First-principles data

Crystal	Space group	Case	Method	Remark	Result	expt.
GeS$_{2}$	Fdd2	-	DD-r2SCANH	-	theoretical widest gap in the density of states around E$_{F}$ 4.434 eV; theoretical energy of the lowest unoccupied state relative to the highest occupied state 4.434 eV	GeS2 (phase not stated): band gap 3.4 eV
ordered PbS$_{0.5}$Se$_{0.25}$Te$_{0.25}$	P-1	I-on-Te substitution, 1 in every 4 substituted	mTASK	-	theoretical widest gap in the density of states around E$_{F}$ 1.490 eV; theoretical energy of the lowest unoccupied state relative to the highest occupied state 0.000 eV	-
orthorhombic WO$_{3}$	Pbcn	vanadium-on-W substitution, 1 in every 8 substituted	HSE	-	theoretical widest gap in the density of states around E$_{F}$ 2.318 eV; theoretical energy of the lowest unoccupied state relative to the highest occupied state 0.000 eV	undoped WO3 (phase not stated): band gap 2.8 eV (orthorhombic)
GaIn$_{6}$P$_{4}$As$_{3}$	Cm	-	r2SCAN+D3(BJ)-ATM	-	theoretical widest gap in the density of states around E$_{F}$ 0.614 eV; theoretical energy of the lowest unoccupied state relative to the highest occupied state 0.614 eV	-
FeSi2	Cmce	Ru substituting for Fe (site 1 of 2), 1 in 8	RS-DDH	-	theoretical widest gap in the density of states around E$_{F}$ 1.152 eV; theoretical energy of the lowest unoccupied state relative to the highest occupied state 1.152 eV	undoped FeSi2 (β, Cmce): band gap 0.87 eV (pseudo-direct, approximate)
tetradymite-type Bi$_{2}$Te$_{2}$Se	R-3m	-	r2SCAN+D3(BJ)	-	theoretical widest gap in the density of states around E$_{F}$ 0.548 eV; theoretical energy of the lowest unoccupied state relative to the highest occupied state 0.548 eV	band gap 0.3 eV (kawazulite, rhombohedral tetradymite-type, single crystal, 295 K, infrared reflectance with Kramers-Kronig analysis)
K$_{3}$Cu$_{2}$O$_{4}$ (potassium copper oxide)	Cmcm	neutral K-site vacancy (6-fold site), simulation box of 36 atoms	HISS	doubtful	theoretical widest gap in the density of states around E$_{F}$ 2.404 eV	-
CdS (cadmium sulfide)	P6$_{3}$mc	neutral native Cd interstitial, simulation box of 32 atoms	LDA	-	theoretical widest gap in the density of states around E$_{F}$ 0.224 eV; theoretical energy of the lowest unoccupied state relative to the highest occupied state 0.000 eV	undoped CdS (cubic, F-43m): band gap 2.41 eV
BiNbO$_{4}$ (bismuth niobium oxide)	P-1	Sr-on-Bi substitution (6-fold site), dopant: Sr, 25%	BLYP	-	theoretical widest gap in the density of states around E$_{F}$ 2.204 eV; theoretical energy of the lowest unoccupied state relative to the highest occupied state 0.000 eV	BiNbO4 (P-1): optical gap 3.36 eV (at an unstated temperature, by diffuse reflectance, on a polycrystal)
NbK$_{3}$Se$_{2}$Te$_{2}$	Fmm2	neutral K-site vacancy (next to 4 Se and 2 Te), simulation box of 32 atoms	r2SCAN+D3(BJ)	-	theoretical widest gap in the density of states around E$_{F}$ 1.586 eV; theoretical energy of the lowest unoccupied state relative to the highest occupied state 0.000 eV	-
W3MoSe3Te5	P3m1	-	HSE	-	theoretical widest gap in the density of states around E$_{F}$ 0.931 eV; theoretical energy of the lowest unoccupied state relative to the highest occupied state 0.931 eV	-
chalcopyrite GaCuTe$_{2}$	I-42d	-	HSE	-	theoretical widest gap in the density of states around E$_{F}$ 1.386 eV; theoretical energy of the lowest unoccupied state relative to the highest occupied state 1.386 eV	band gap 1.23 eV (chalcopyrite)
InSb (indium antimonide)	P3m1	Ca-on-In substitution, 1 in every 18 substituted	HSE	-	theoretical widest gap in the density of states around E$_{F}$ 0.336 eV; theoretical energy of the lowest unoccupied state relative to the highest occupied state 0.000 eV	undoped InSb (sphalerite, F-43m): band gap 0.17 eV (300 K, direct)
MgI$_{2}$ (magnesium iodide)	P3m1	-	TPSSh	-	theoretical widest gap in the density of states around E$_{F}$ 4.341 eV; theoretical energy of the lowest unoccupied state relative to the highest occupied state 4.341 eV	-
MgLa2GeO6	R-3	neutral Mg-on-La antisite, 30-atom cell	HSE	-	theoretical widest gap in the density of states around E$_{F}$ 5.617 eV; theoretical energy of the lowest unoccupied state relative to the highest occupied state 0.000 eV; net spin magnetisation per cell 1 μ_B; largest atomic spin magnetic moment 0.162 μ_B	-
Ag$_{2}$GeTe$_{3}$	Cc	Si-on-Ge substitution, 1 in every 6 substituted	HSE	-	theoretical widest gap in the density of states around E$_{F}$ 0.448 eV; theoretical energy of the lowest unoccupied state relative to the highest occupied state 0.448 eV	undoped Ag2GeTe3 (phase not stated): band gap 0.25 eV (existence of the compound disputed)